## Cs2LiScF6 (Fm-3m)
r2SCAN, of the electrons alone, at long wavelengths results
index of refraction: 1.540
birefringence: 0.000

## tetragonal KLi2PS4 (I-42m)
r2SCAN, of the electrons alone, at long wavelengths results
index of refraction: 1.959
birefringence: 0.003

## orthorhombic Sr2AgBiS4 (Cmmm)
r2SCAN, of the electrons alone results
index of refraction: 2.853
birefringence: 0.229

## rhombohedral KScS2 (R-3m)
r2SCAN, of the electrons alone, at long wavelengths results
index of refraction: 2.258
birefringence: 0.365

## Li4ScTeBr5 (C2/m)
HSE06, of the electrons alone, at long wavelengths results
index of refraction: 1.995
birefringence: 0.293

## rhombohedral TlLuS2 (R-3m)
r2SCAN, of the electrons alone results
index of refraction: 2.593

## triclinic CsBiRe2O9 (P-1)
r2SCAN, of the electrons alone, at long wavelengths results
index of refraction: 1.774
birefringence: 0.040

## CsTa(BO3)2 (R3m)
r2SCAN, of the electrons alone, at long wavelengths results
index of refraction: 1.711
birefringence: 0.211

## MgMoO4 (Cmcm)
r2SCAN, of the electrons alone, at long wavelengths results
index of refraction: 1.798
birefringence: 0.039
measured: MgMoO4 (C2/m): refractive index 1.84 (powder, at 589 nm, greatest principal value, grain immersion in white light)

## tetragonal LiReO4 (lithium perrhenate) (I41/a)
r2SCAN, of the electrons alone results
index of refraction: 1.771
birefringence: 0.071

## SrThAs2 (R-3m)
r2SCAN, of the electrons alone, at long wavelengths results
index of refraction: 3.324
birefringence: 0.365

## cubic K3VO4 (potassium orthovanadate) (P213)
r2SCAN, of the electrons alone, at long wavelengths results
index of refraction: 1.638
birefringence: 0.000

## rhombohedral lanthanum gallate (R-3c)
r2SCAN, of the electrons alone, at long wavelengths results
index of refraction: 2.156
birefringence: 0.052

## monoclinic TbSiBO5 (P21/c)
r2SCAN, of the electrons alone, at long wavelengths results
index of refraction: 1.781
birefringence: 0.008

## double perovskite Cs2NaScF6
r2SCAN, of the electrons alone, at long wavelengths results
index of refraction: 1.512
birefringence: 0.000

## trigonal CaZn2As2 (P-3m1)
r2SCAN, of the electrons alone, at long wavelengths results
index of refraction: 3.291
birefringence: 0.120

## monoclinic BaMg3S4 (Pm)
r2SCAN, of the electrons alone, at long wavelengths results
index of refraction: 1.977
birefringence: 0.038

## MgZn2P2 (P-3m1)
r2SCAN, of the electrons alone, at long wavelengths results
index of refraction: 3.255
birefringence: 0.035

## rhombohedral K2Sn2O3 (R32)
r2SCAN, of the electrons alone, at long wavelengths results
index of refraction: 2.148
birefringence: 0.202

## cubic Ba2LuBiO6 (Fm-3m)
r2SCAN, of the electrons alone, at long wavelengths results
index of refraction: 2.140
birefringence: 0.000

## PbCdF6 (R-3)
r2SCAN, of the electrons alone, at long wavelengths results
index of refraction: 1.589
birefringence: 0.033

## tetragonal LiBe2AlS4 (I-4)
r2SCAN, of the electrons alone results
index of refraction: 2.132
birefringence: 0.010

## monoclinic Li3(N3)Cl2 (C2/m)
r2SCAN, of the electrons alone, at long wavelengths results
index of refraction: 1.659
birefringence: 0.222

## rhombohedral KNi2S3 (R-3m)
r2SCAN, of the electrons alone results
index of refraction: 3.135